Computed values

formula & symmetry & theory & remark & volume [Å3/atom] & measured \\
\hline
rock salt plutonium monobismuthide & - & BEEF-vdW & not the ground state & 34.5 & - \\
BaCa2P2 & P-3m1 & PET-OMAD-S (machine-learned potential) & - & 29.9 & - \\
V3PtRh4 & Amm2 & MACE-MPA-0 (machine-learned potential) & - & 14.0 & - \\
Ca4Sn8Bi5Sb3 & Cm & PBEsol & - & 27.9 & - \\
H4MnSOCl2 & C2 & rev-vdW-DF2 & - & 14.8 & - \\
Ni4CuAuAl10 & C2 & EAM (force field) & - & 15.2 & - \\
HfZrWIr & F-43m & PET-MAD-S 1.6 (machine-learned potential) & - & 17.9 & - \\
Mg2Cd2ZnS5 & Imm2 & HSE06 & - & 23.2 & - \\
UAu2Al2 & Cmme & SevenNet-0 (machine-learned potential) & not the ground state & 20.0 & - \\
Zr6Co3RuSn6 & P-6 & r2SCAN & - & 19.3 & - \\
Ba2SrCu3As3 & R32 & HSE06 & - & 24.5 & - \\
La2SnO & P4/nmm & SevenNet-0 (machine-learned potential) & - & 26.6 & - \\
ordered Mg0.6Hg0.4Se & I-4m2 & PBEsol & - & 27.2 & - \\
Co3CuO & Pm-3m & PBEsol & - & 10.2 & - \\
Ti2Pt6Cu3Ag & Cm & PBEsol & - & 14.2 & - \\
Na2Li2NpO5 & Cm & r2SCAN & - & 11.6 & - \\
BaIn2Ga & Amm2 & r2SCAN & - & 28.7 & - \\
potassium nitrite & P21/c & r2SCAN & - & 17.6 & KNO2 (Cm): volume 18.41 Å³/atom (diffraction) \\
Ca2In3 & Fdd2 & PBEsol & - & 27.4 & - \\
Co2Ge3 & C2/c & PBEsol & - & 14.4 & - \\
NiAg2Al4 & I4mm & PET-OMat-S (machine-learned potential) & - & 15.5 & - \\
Ti3Mo2Pt & Cmmm & MACE-MPA-0 (machine-learned potential) & - & 15.7 & - \\
ordered Sr0.5Ca0.5Mg2Pt & Pm & PET-OMat-S (machine-learned potential) & - & 24.1 & - \\
Ca5Sc3 & Cmmm & LDA & - & 29.9 & - \\
Rb2OsO2F4 & C2/m & r2SCAN & doubtful: two programs disagree under PBEsol & 16.3 & - \\
IrPtPd4Ge8 & P-1 & PET-OMat-S (machine-learned potential) & - & 17.4 & - \\
RuAsS & P21 & r2SCAN & - & 16.3 & - \\
monoclinic fergusonite lutetium niobate & - & MACE-MPA-0 (machine-learned potential) & - & 12.2 & - \\
VFe2S4 & Cm & r2SCAN & doubtful: a missing or small moment may come from starting with too little spin, or none & 13.9 & - \\
NbMoW5 & Cm & r2SCAN & - & 16.2 & - \\
ordered Zn0.25Hg0.75S & P63mc & Stillinger-Weber (force field) & - & 23.7 & - \\
ordered InSbTe2.5S0.5 & Cm & HSE06+D3(BJ) & - & 28.9 & - \\